First-principles data

At the DFT-LDA level, Cu2InGa (P4/mmm) shows a D(E) averaged from about 0.2 eV below to about 0.2 eV above EF of 0.340 states/eV per atom. At the PET-OMat-S (machine-learned potential) level, tetragonal tungsten ruthenium silicide WRu₃Si₂ (P4/mmm) shows a lowest zone-center optical phonon frequency (negative if imaginary) of 76.72 cm^-1. According to DFT-LDA, half-Heusler TaCoSn (F-43m) has a reciprocal of the direction-averaged inverse hole effective mass of 1.191 m₀, an arithmetic mean of the Voigt and Reuss shear moduli of 97.70 GPa, a Young's modulus (Voigt–Reuss–Hill average) of 250.9 GPa, a single-crystal elastic constant C11 of 352.2 GPa and a single-crystal elastic constant C12 of 114.3 GPa. In experiments on unstrained S2Si (Ibam), the volume is 24.96 Å³/atom (diffraction). According to r2SCAN+D3(BJ), orthorhombic S₂Si (uniaxial strain ε = -1.5% along [100]) has a volume of 24.2 Å^3/atom. At the HISS level, tetragonal intermetallic Ti₃Ag₄ (I4/mmm) shows a magnetization M of 0.12 μB per atom. At the PET-MAD-S 1.6 (machine-learned potential) level, CdGaSn2 (P4/mmm) shows an enthalpy of formation of 0.19 eV/atom. In the lab, unstrained AlLaO3 (R-3c) shows a refractive index of 2 (at 1240 nm, spectroscopic ellipsometry). At the G0W0+BSE level, rhombohedral AlLaO₃ (R3̄c) (shear strain of +0.75% between the [11̄00] and [112̄0] directions) shows a real part of the complex refractive index at 589 nm with excitonic effects of 2.120. According to GGA-PBEsol, rhombohedral intermetallic BaCu₂Sn (R3̄m) (at the lattice parameters of BaAu₂Sn) has a ρ(300 K) of 47.3 uOhm cm. According to SCAN, hexagonal tantalum hafnium boride Ta₂HfB₆ (P6/mmm) has a volume of 9.2 Å^3/atom. At the DFT-LDA level, LaSi2NbO8 (I-4m2) (remark: doubtful) shows an effective mass of electrons of 3.13 m₀. At the GGA-PBEsol level, monoclinic ordered CuIn₀.₅Al₀.₅O₂ (C2/m) shows a B0 of 153 GPa. At the LDA+U+SOC level, Y2Ni2Te (P-6m2) shows a D(E) averaged from about 0.2 eV below to about 0.2 eV above EF of 1.182 states/eV per atom. According to PET-MAD-S 1.6 (machine-learned potential), tetragonal intermetallic Ta₂MoPd (P4/mmm) has a lowest zone-center optical phonon frequency (negative if imaginary) of 101.7 cm^-1. According to HSE, cubic intermetallic MgZrPd₂ (Fm3̄m) has an enthalpy of formation of -0.81 eV/atom. According to r²SCAN, monoclinic Cd₂Mg₂O₅SZn₂ (C2) (remark: doubtful) has an average high-frequency dielectric constant of 4.521 and an isotropically averaged refractive index n(λ → ∞) of 2.126. At the GGA-PBEsol level, hexagonal ordered CaSe₀.₅Te₀.₅ (P6̄m2) shows a volume of 34.9 Å^3/atom.